crystal  space group  system  method  remark  result  lab value
MnF2  P-3m1, #164  -  r²SCAN+rVV10  -  V/N 13 Å³/atom  MnF2 (P42/mnm): volume = 13.11 Å³/atom (diffraction)
WSe2: monolayer WSe2 with 2 O added and 1 Se removed, structure 72385b  -  -  r²SCAN  -  energy change from the start -0.23 eV  -
KMgP  P4/nmm, #129  -  a calculation of Eu²⁺'s light (r²SCAN+U ΔSCF and a learned potential's force constants)  -  full width at half maximum of Eu2+ emission (300 K) 237 meV  -
Si: the Si(001) surface with 2 Ge, 1 Sb and 1 Si added, structure 77877e  -  -  Ours   (PBEsol)  -  energy change from the start -1.10 eV  -
LaIr2Al2  P4/nmm  -  GGA-PBE  -  crystal density 10.02 g/cm3; signed distance to the hull of all other phases (positive above) -13 meV per atom; cohesive energy 6.03 eV atom⁻¹; D(EF) 0.45 per eV per atom  -
HgCd2F6  Immm, #71  -  r²SCAN+rVV10  -  crystal density 7.51 g/cm3; signed distance to the hull of all other phases (positive above) 2 meV per atom; cohesive energy 3.20 eV atom⁻¹  -
NC|Si3|CH3 with 12×10¹² electrons per cm²  -  -  Ours   (LDA, rigid bands)  -  energy-gap Stark shift 2 meV; Vg -2.43 V; capacitance-equivalent thickness t_CET 1.74 nm  -
Ba2CaPd2  P4/mbm  (110) surface  r²SCAN  -  workfunction 2.4 eV  -
BaLaRh4  F-43m  -  GGA-PBE  -  crystal density 9.66 g/cm3; signed distance to the hull of all other phases (positive above) 0 meV per atom; cohesive energy 5.23 eV atom⁻¹; D(EF) 0.94 per eV per atom  -
PbCu2SiS4(1 1 0) surface  Pmn21, #31  against: CdTe  r²SCAN+rVV10  -  semilocal IP 4.51 eV; electron affinity Eea calculated with a semilocal XC functional 2.98 eV  -
CaZrN2  R-3m, #166  -  HSE06  -  theoretical Eg (direct) 2.14 eV  -
chalcopyrite MgSnAs2  I-42d, #122  -  HSE06  -  theoretical E_gap 1.3 eV  -
K3LuI6  R-3, #148  -  r²SCAN+rVV10  -  magnetization M 0.0 μB per atom  -
Ta-doped (10^19.7 cm⁻³) WSe2 alloyed with 30% WS2 and grown at 950 °C with an anion share of 0.7  -  -  Ours   (r²SCAN)  -  log₁₀(p/cm⁻³) 19.51; dopant chemical potential relative to saturation -0.654 eV  -
witherite (BaCO3)  Pnma  -  r²SCAN  -  magnetization M 0.0 μB per atom  -
platinum in copper at −1.5 GPa and 400 °C  -  -  PBEsol barriers and modes in the five-frequency model  positive pressure is hydrostatic tension  decimal logarithm of the solute diffusion coefficient in square centimetres per second -20.11  -